Calculations on trigonal NiAuCo2In2 [P3m1] with PBEsol yield a volume per atom of 14.3 Å³/atom. With RPBE, we obtain for SiAl2 [P6222] a volume per atom of 16.1 Å³/atom. With PBE, we obtain for epsilon-FeSi [P213] (-0.5% biaxial strain in the (111) plane) a volume per atom of 10.9 Å³/atom. Calculations on Sb2Te3 [R-3m] with PET-MAD-S 1.6+D3(BJ) (machine-learned potential) yield a volume per atom of 32.9 Å³/atom. In experiments on it, the volume is 31.24 Å³/atom (diffraction). With PBE, we obtain for In3Cu5O4 [Pm] (at 4.5 GPa) a volume per atom of 15.0 Å³/atom. With r2SCAN, we obtain for PbF2 [Fm-3m] a volume per atom of 17.3 Å³/atom. As measured, it has a volume of 17.38 Å³/atom (diffraction). Calculations on L12 Pd3Au (+1% (110) biaxial strain) with PBEsol yield a volume per atom of 15.3 Å³/atom. With PET-OMAD-S (machine-learned potential), we obtain for orthorhombic Li2AuP [Cmcm] a volume per atom of 16.1 Å³/atom.